Simulation summary

HfS2 (space group Fd-3m)
functional: PBE0@PBE
calculated smallest valence-to-conduction band gap at the same k-point: 2.236 eV

orthorhombic tridymite (silicon(IV) oxide) (space group C222_1), +1.2% [100] uniaxial strain
functional: Tersoff (force field)
mean atomic volume: 15.8 Å³ per atom
lab value: unstrained SiO2 (C2221): volume 15.08 Å³/atom (diffraction)

Cs2VCl3Br3 (space group R3m), at 3 GPa
functional: hybrid DFT (HSE06)
calculated E_gap: 0.00 eV

In2GaAlO6 (space group P-6m2), pressurized to 3 GPa
functional: SevenNet-l3i5 (machine-learned potential)
remark: without LO-TO splitting
maximum zone-center phonon frequency (no LO-TO splitting): 691 cm^-1

W3Ag (space group Pm-3m)
functional: DFT (r2SCAN)
enthalpy of formation: 0.58 eV per atom

ReO3-type tungstic oxide, +1.6% isotropic strain within the (110) plane
functional: GW (G₀W₀@PBE)
calculated E_gap: 1.04 eV
lab value: unstrained WO3 (monoclinic, P21/c): band gap 2.8 eV

TiSnS4 (space group P-3m1)
functional: PBE+D3(BJ)
lattice parameter a: 3.531 angstrom
c: 11.35 angstrom
ρ_calc: 3.994 g/cm3
mean distance to the closest neighbouring atom: 2.497 angstrom
shortest Ti nearest-neighbour distance: 2.449 angstrom
distance from titanium to the furthest atom in its first coordination sphere: 2.449 angstrom

B2 ScAg (space group Pm-3m)
functional: AM05
mean atomic volume: 19.4 Å³ per atom
lab value: volume 19.86 Å³/atom (diffraction)

GaAs (space group P63mc), on the lattice of InAs
functional: GFN1-xTB (tight binding)
VRH shear modulus G: 23.31 GPa
Hill Young's modulus EH: 53.65 GPa
C11: 58.67 GPa
C12: 11.37 GPa
C13: 7.02 GPa
C33: 62.44 GPa
lab value: unstrained GaAs (zincblende, F-43m): shear modulus 48.8 GPa (isotropic polycrystal average), Young's modulus 120 GPa

BaSrTi2O6 (space group Fm-3m), +0.5% biaxial strain in the (001) plane
functional: DFT-PBEsol
remark: doubtful
hole effective mass (harmonic mean over directions): 1.139 m_e

B1 potassium bromide
functional: DFT (r2SCAN)
Poisson's ratio νH in the Hill approximation: 0.271
polycrystalline longitudinal sound velocity: 3.183 km/s
transverse acoustic velocity vT in polycrystalline form: 1.784 km/s
elastic Debye temperature θD: 178.9 K
lab value: Poisson's ratio 0.276 (rock salt, single crystal, 300 K, Hill average of single-crystal constants, ultrasonic pulse), longitudinal speed of sound 3.08 km/s (298 K), transverse speed of sound 1.685 km/s (NaCl structure, polycrystal, derived from elastic constants and density, VRH average), Debye temperature 177 K (calorimetric, low-temperature limit)

Li4InVO6 (space group Cm), -1% isotropic strain within the (001) plane
functional: DFT-PBE
E(ε) − E(0): 0.691 meV per atom
⟨σ∥⟩ (tension positive): -0.931 GPa

Mg2LaPt9 (space group R-3m)
functional: PET-OMat-S (machine-learned potential)
compression modulus: 161 GPa

RuWCN (space group P-6m2), pressurized to 3 GPa
functional: DFT-PBEsol
lattice parameter a: 2.865 angstrom
c: 11.18 angstrom
ρ_calc: 13.00 g/cm3
mean distance to the closest neighbouring atom: 2.137 angstrom
shortest W nearest-neighbour distance: 2.111 angstrom
distance from tungsten to the furthest atom in its first coordination sphere: 2.173 angstrom

magnesium germanium nitride (MgGeN2) (space group R-3m), -1% isotropic strain within the (0001) plane
functional: DFT-PBEsol
E(ε) − E(0): 3.382 meV per atom
⟨σ∥⟩ (tension positive): -5.815 GPa

CrMo3O12 (space group Pm)
functional: HSE03
calculated smallest valence-to-conduction band gap at the same k-point: 2.373 eV

Ga2AlP3 (space group I-4m2), +2% isotropic strain within the (110) plane
functional: DFT-PBEsol
mean atomic volume: 20.6 Å³ per atom

cadmium(II) sulfide (CdS) (space group P3m1), +3% isotropic strain within the (0001) plane
functional: PET-OMat-S (machine-learned potential)
E(ε) − E(0): 13.25 meV per atom
⟨σ∥⟩ (tension positive): 2.637 GPa

WSeS, sheet, +0.75% uniaxial strain along a shortest lattice vector
functional: PET-MAD-S 1.6 (machine-learned potential)
E(ε) − E(0): 0.652 meV per atom
2D uniaxial stress σ (positive in tension): 0.925 N/m

WVS3Se (space group P3m1)
functional: DFT-PBE
DOS within ~0.2 eV of EF: 0.319 states/eV per atom
near-EF spin polarization: -48.71 %
largest on-site spin moment: 0.910 μ_B

hexagonal YAlO3 (space group P63/mmc)
functional: DFT-PBE
relative energy E_rel (reference: Pm-3m structure): -76.29 meV per atom

In2Ga3N5 (space group C2)
functional: DFT-PBEsol
average electron effective mass: 0.08 m_e

NiCu (space group P4/nmm)
functional: optB88-vdW
DOS within ~0.2 eV of EF: 1.099 states/eV per atom
mean Fermi velocity ⟨vF⟩: 2.572 10⁵ m/s
near-EF spin polarization: -58.56 %
largest on-site spin moment: 0.396 μ_B

Pb2ZrSnO6 (space group Pmm2)
functional: DFT-PBE
hole effective mass (harmonic mean over directions): 0.691 m_e